DFT results

trigonal Mg$_{5}$PbSeTe$_{5}$ [P3m1, no. 156]; MACE-MPA-0 (machine-learned potential); V/N 35.3 Å³/atom
rock-salt NaH, under biaxial strain of +1% in the (001) plane; PBE+D3(BJ); energy relative to the unstrained structure 0.491 meV atom⁻¹; mean in-plane stress (negative in compression) 0.578 GPa
In2S [Pn-3m]; PET-MAD-S 1.6 (machine-learned potential); V/N 39.4 Å³/atom
hcp Ni [P63/mmc], at 4.5 GPa; WC; V/N 10.3 Å³/atom; vs measured: Ni (Fm-3m) at ambient pressure: volume 10.94 Å³/atom (diffraction)
tetragonal Sn$_{2}$SrCaO$_{6}$ [P4/mmm, no. 123]; DFT-PBEsol; modulus of rigidity (Hill average) 88.15 GPa; E$_{VRH}$ 223.2 GPa; second-order elastic constant C$_{11}$ 311.8 GPa; second-order elastic constant C$_{12}$ 84.14 GPa; second-order elastic constant C$_{13}$ 81.74 GPa
AlB2-type TaB$_{2}$ [P6/mmm, no. 191]; DFT-PBE; V/N 9.2 Å³/atom; vs measured: volume 8.90 Å³/atom (diffraction)
cubic B$_{4}$N$_{3}$P [P$\bar{4}$3m, no. 215]; PET-OMAD-S (machine-learned potential); modulus of rigidity (Hill average) 238.5 GPa; E$_{VRH}$ 557.2 GPa; second-order elastic constant C$_{11}$ 533.0 GPa; second-order elastic constant C$_{12}$ 153.6 GPa; second-order elastic constant C$_{44}$ 277.9 GPa; Poisson's ratio (Voigt–Reuss–Hill average) 0.168
Zr3Cu4Pb2 [P-62m]; TPSS; DOS near E$_{F}$ (about ±0.2 eV) 0.448 states/eV per atom
L12 FeNi$_{3}$ [Pm$\bar{3}$m, no. 221]; DFT-PBE; net magnetic moment μ 1.19 Bohr magnetons per atom; vs measured: saturation moment per atom 1.183 μB (magnetic induction)
tetragonal SnPb$_{2}$GeF$_{8}$ [P4mm, no. 99]; rVV10 (remark: doubtful); effective mass of electrons 0.74 m_e
MgCd2Zn2S5 [R3m]; PET-OMat-S (machine-learned potential); modulus of rigidity (Hill average) 22.46 GPa; E$_{VRH}$ 59.67 GPa; second-order elastic constant C$_{11}$ 87.03 GPa; second-order elastic constant C$_{12}$ 43.72 GPa; second-order elastic constant C$_{13}$ 38.58 GPa; second-order elastic constant C$_{33}$ 106.4 GPa
rhombohedral Al$_{2}$Ga$_{5}$P$_{2}$As$_{5}$ [R3m, no. 160], uniaxial [1$\bar{1}$00] strain of -1.5%; GFN1-xTB (tight binding); V/N 22.8 Å³/atom
tetragonal Sn$_{2}$CdMgP$_{4}$ [I$\bar{4}$, no. 82]; DFT-PBEsol; ΔE$_{f}$ -0.19 eV atom⁻¹
CaZn2N2 [P-3m1]; DFT-PBE; lowest zone-center optical phonon frequency (negative if imaginary) 146.9 cm-1
cubic InTl$_{2}$LiF$_{6}$ [Fm$\bar{3}$m, no. 225], uniaxial [001] strain of -1%; DFT-r2SCAN; average high-frequency dielectric constant 2.943; mean long-wavelength refractive index 1.715; Δn (n$_{e}$ − n$_{o}$) 0.003
trigonal ZnSiN$_{2}$ [P3m1, no. 156], +1% strain along [0001], no Poisson relaxation; DFT-PBEsol (remark: without LO-TO splitting); highest optical phonon frequency at Γ 989 cm-1